First-principles data

crystal  space group  case  theory  remark  top optical phonon [cm⁻¹]  expt.
HfPt6Si4  P-6m2, No. 187  -  r2SCAN  without LO-TO splitting  455  -
CaRb2S4Th  P2/m, No. 10  -  PBEsol  without LO-TO splitting  289  -
Be4CdSSe4  Imm2, No. 44  -  PBEsol  without LO-TO splitting  561  -
CdOSc2Zr  P4/mmm, No. 123  using the MgSc2ZrO cell parameters  HSE06  without LO-TO splitting  456  -
SnTiO3  P21/m  +2.4% biaxial strain in the (010) plane, other dimensions held  r²SCAN+rVV10  without LO-TO splitting  795  unstrained SnTiO3 (R-3): highest zone-centre phonon = 706 cm⁻¹ (powder, 300 K, Raman)
BaRbSb  P63/mmc, No. 194  -  MACE-MPA-0 (machine-learned potential)  without LO-TO splitting  102  -
CaCl6Na2Sn  R3, No. 146  -  B3LYP+SOC  without LO-TO splitting  223  -
Au2MgSnSr  I-4m2, No. 119  -  PBEsol  without LO-TO splitting  228  -
GdO4Ta  P2/c, No. 13  (001) in-plane biaxial strain of +1%  HSE06  without LO-TO splitting  811  -
Ba2ScSbO6  Fm-3m  -  PBEsol  without LO-TO splitting  750  -
BCs2KP2  I4/mmm, No. 139  -  r2SCAN  without LO-TO splitting  1131  -
AgCuF6  R-3  -  PBEsol  without LO-TO splitting  532  -
Mg3CdO4  Pmmm  +1.5% uniaxial strain along [100]  r2SCAN  without LO-TO splitting  583  -
BaSnO3  C2/m  -  r2SCAN  without LO-TO splitting  689  BaSnO3 (cubic perovskite, Pm-3m): highest zone-centre phonon = 723 cm⁻¹ (single crystal, LO3 mode, flux-grown, far-IR spectroscopy)
BaCd2Cs2Se4  C2/m, No. 12  under uniaxial strain of +2.4% in the [100] direction  r2SCAN  without LO-TO splitting  192  -
Nb3Pd2  I4/mmm, No. 139  -  r2SCAN  without LO-TO splitting  235  -
BrHTl  Immm, No. 71  -  PET-MAD-S 1.6 (machine-learned potential)  without LO-TO splitting  4419  -
C54 Al2Ru  -  -  PET-OMAD-S (machine-learned potential)  without LO-TO splitting  458  -
Cd3GaIn2P3Se3  Cm, No. 8  -  HSE06  without LO-TO splitting  348  -
Mg3ZnO4  C2/m  -  PBEsol  without LO-TO splitting  546  -
scheelite-type CaMoO4  I41/a, No. 88  (110) in-plane biaxial strain of +1%  r2SCAN  without LO-TO splitting  892  unstrained CaMoO4 (I41/a): highest zone-centre phonon = 879 cm⁻¹ (spontaneous Raman)
BInNP  R3m, No. 160  pressure: 15 GPa  r2SCAN  without LO-TO splitting  1021  -
RbAgF2  R-3m  -  PET-MAD-S 1.6+D3(BJ) (machine-learned potential)  without LO-TO splitting  490  -
Ga2Se6Zn3  R3, No. 146  under uniaxial strain of +2% in the [0001] direction, other dimensions fixed  r2SCAN  without LO-TO splitting  246  -